DFT results

Ge6 Se1 Te5 [Cm, monoclinic], -2% isotropic strain within the (001) plane by SCAN -> mean atomic volume 26.0 A^3/atom
InGaO3 [R-3], -0.5% biaxial strain in the (0001) plane by CHGNet 0.3.0 (machine-learned potential) -> mean atomic volume 11.5 A^3/atom; vs observed: unstrained InGaO3 (P63/mmc): volume = 11.42 Å³/atom (diffraction)
Al1 Ga2 P3 [P3m1, trigonal] by DFT (PBE) -> mean atomic volume 20.9 A^3/atom
cesium magnesium fluoride [Pm-3m, cubic], under uniaxial strain of -3% in the [111] direction by DFT (PBEsol) -> mean atomic volume 14.4 A^3/atom
Mg4 O7 Zn3 [R3m, rhombohedral], +0.5% isotropic strain within the (0001) plane by DFT (PBEsol) -> mean atomic volume 9.6 A^3/atom
Be1 F4 Pb1 [Pnma, orthorhombic] by rev-vdW-DF2 -> mean atomic volume 14.6 A^3/atom; vs observed: volume = 12.91 Å³/atom (diffraction)
C4 Ge4 Si5 Zr3 [P3m1, trigonal], pressurized to 5 GPa by CHGNet 0.3.0 (machine-learned potential) (remark: doubtful: it relaxed to a cell whose proportions differ from the given one's by over 8%) -> mean atomic volume 16.1 A^3/atom
BiSbS3 [C2], +3% biaxial strain in the (001) plane by CHGNet 0.3.0 (machine-learned potential) -> mean atomic volume 27.3 A^3/atom